Calculated properties

Calculations on Sn3S2Se4 (P-3m1) (P-3m1 order with 33% unlike pairs) with rev-vdW-DF2 yield an atomic volume of 25.2 Å³/atom.
Calculations on Cu3AgZn2Si2S8 (C2) with HSE yield an atomic volume of 19.0 Å³/atom.
With MACE-MPA-0 (machine-learned potential), we obtain for trigonal Ca2Au2AsSb (P3m1) (+2% biaxial strain in the (0001) plane) an atomic volume of 24.4 Å³/atom.
Calculations on LaBiAl2O6 (P-3m1) with MACE-MPA-0 (machine-learned potential) yield an atomic volume of 13.4 Å³/atom.
Calculations on ZrMn2Zn3 (P4/mmm) with GGA-PBEsol yield an atomic volume of 14.7 Å³/atom.
Calculations on triclinic Ta2Nb2Ru5Co (P-1) with PET-OMat-S (machine-learned potential) yield an atomic volume of 15.3 Å³/atom.
Calculations on hexagonal Mg3La3IrPd2 (P-62m) with GGA-PBEsol yield an atomic volume of 22.8 Å³/atom.
With rVV10, we obtain for rhombohedral Cs2K2ZnBi2 (R-3m) an atomic volume of 48.2 Å³/atom.
With HSE, we obtain for trigonal Fe9Al2Si (P-3m1) an atomic volume of 12.6 Å³/atom.
Calculations on triclinic C8H5ClN4 (P-1) (at 4.5 GPa) with r2SCAN+D3(BJ)-ATM yield an atomic volume of 9.0 Å³/atom. Experimentally, C8H5ClN4 (P-1) at ambient pressure has a volume of 11.48 Å³/atom (187 K, diffraction).
Calculations on trigonal Hg3Zn5S5Se3 (P3m1) with MACE-MPA-0 (machine-learned potential) yield an atomic volume of 23.9 Å³/atom.
Calculations on tetragonal SrMg2Ir4Si4 (I-42m) (at 2.5 GPa) with MS0 yield an atomic volume of 17.5 Å³/atom.
With GGA-PBEsol, we obtain for ErOF (R-3m) (-1% biaxial strain in the (0001) plane) an atomic volume of 12.6 Å³/atom.
Calculations on orthorhombic In3Ga3PSb5 (Pmm2) with r²SCAN yield an atomic volume of 24.4 Å³/atom.
With r²SCAN, we obtain for Zr2FeIn (P4/mmm) (remark: doubtful: it relaxed to a cell whose proportions differ from the given one's by over 8%) an atomic volume of 19.5 Å³/atom.
Calculations on trigonal MoPd3Si5 (P3m1) with GGA-PBEsol yield an atomic volume of 15.9 Å³/atom.
With GGA-PBEsol, we obtain for hexagonal HfNiGa (P-62m) (-3% biaxial strain in the (0001) plane) an atomic volume of 14.9 Å³/atom.
With rVV10, we obtain for triclinic C18H10Te4 (P-1) (at 1.5 GPa) an atomic volume of 11.9 Å³/atom.
With r2SCAN+D3(BJ), we obtain for 1T-niobium diselenide (-1.2% uniaxial strain along [1-100]) an atomic volume of 21.7 Å³/atom. Measurements on unstrained NbSe2 (P-6m2) find a volume of 21.56 Å³/atom (diffraction).
Calculations on ScCl3 (P21/c) (at 8 GPa) with rev-vdW-DF2 yield an atomic volume of 18.9 Å³/atom. In experiments on ScCl3 (R-3) at ambient pressure, the volume is 26.11 Å³/atom (293 K, diffraction).
With PET-MAD-S 1.6 (machine-learned potential), we obtain for Sr2ZrTiN4 (P4mm) an atomic volume of 15.8 Å³/atom.
Calculations on monoclinic Sr2ZnN2O8 (C2/m) with HSE yield an atomic volume of 13.1 Å³/atom.
Calculations on Ir2NiCuAl2 (P4mm) with GGA-PBEsol yield an atomic volume of 12.6 Å³/atom.
With GGA-PBEsol, we obtain for BaCaTi2O6 (Pmm2) (-2.4% biaxial strain in the (100) plane) an atomic volume of 11.7 Å³/atom.